{"formula": "In2PI", "sg": "P-6m2, hexagonal", "case": "pressurized to 1 GPa", "xc": "HSE06@PBE", "computed smallest direct gap [eV]": 0.673}
{"formula": "alpha-trisilicon tetranitride", "case": "(0001) biaxial strain, ε = -0.75%", "xc": "PBEsol", "volume [Å³ per atom]": 10, "experiment": "unstrained Si3N4 (P31c): volume 10.49 Å³/atom (diffraction)"}
{"formula": "Ge4Si3", "sg": "R3m, rhombohedral", "case": "(0001) biaxial strain, ε = -2.4%", "xc": "PET-MAD-S 1.6 (machine-learned potential)", "energy relative to the unstrained cell [meV/atom]": 14.23, "mean in-plane stress, positive in tension [GPa]": -4.569}
{"formula": "In2Ga2SSe3", "sg": "P3m1", "case": "+3% biaxial strain in the (0001) plane", "xc": "PET-OMat-S+D3(BJ) (machine-learned potential)", "remark": "without LO-TO splitting", "highest zone-center phonon frequency [cm⁻¹]": 269}
{"formula": "Al2GaP2As", "sg": "Imm2, orthorhombic", "case": "strained +3% in shear between [001] and [100]", "xc": "PBEsol", "mean distance to the nearest neighbour [Å]": 2.373, "shortest distance from P to its first shell of neighbours [Å]": 2.363, "longest distance from P to its first shell of neighbours [Å]": 2.391}
{"formula": "WS2", "case": "sheet, +4.5% uniaxial strain along a shortest lattice vector, other dimensions held", "xc": "GFN1-xTB (tight binding)", "lowest optical phonon at the zone centre (negative if imaginary) [cm⁻¹]": 293.7}
{"formula": "Hf2VS6", "sg": "C2/m", "case": "+1.2% biaxial strain in the (010) plane", "xc": "PBE+D3(BJ)", "net magnetic moment [μB per atom]": 0.1}
{"formula": "ZnHgMgTe3", "sg": "Cm, monoclinic", "xc": "MACE-MPA-0+D3(BJ) (machine-learned potential)", "lowest optical phonon at the zone centre (negative if imaginary) [cm⁻¹]": 31.30}
{"formula": "InGa2YN4", "sg": "P-42m", "xc": "PBEsol", "mean electron effective mass [electron masses]": 0.17}
{"formula": "antifluorite dimagnesium stannide", "xc": "r2SCAN", "volume [Å³ per atom]": 26, "experiment": "volume 25.73 Å³/atom (diffraction)"}
{"formula": "Sn2ZrS6", "case": "two-dimensional structure", "xc": "PBEsol", "ionization potential [eV]": 6.6}
{"formula": "Co6MgGe6", "sg": "P6/mmm, hexagonal", "xc": "PBE", "formation energy [eV per atom]": -0.2}
{"formula": "Re2RbO6", "sg": "Fd-3m, cubic", "xc": "LDA", "density of states within about 0.4 eV of the Fermi level [states/eV per atom]": 0.745, "largest spin moment on one atom [μB]": 0.003}
{"formula": "SnSi4Ge5", "sg": "I-4m2", "case": "+1% uniaxial strain along [001]", "xc": "PBEsol", "computed smallest direct gap [eV]": 0.185}
{"formula": "Mn3Tm3C", "sg": "P21/c, monoclinic", "xc": "PBE", "lattice constant a [Å]": 6.799, "lattice constant b [Å]": 11.41, "lattice constant c [Å]": 7.594, "β of the conventional cell [°]": 114.4}
{"formula": "CuTa", "sg": "P-6m2, hexagonal", "xc": "MACE-MPA-0 (machine-learned potential)", "formation energy [eV per atom]": 0.3}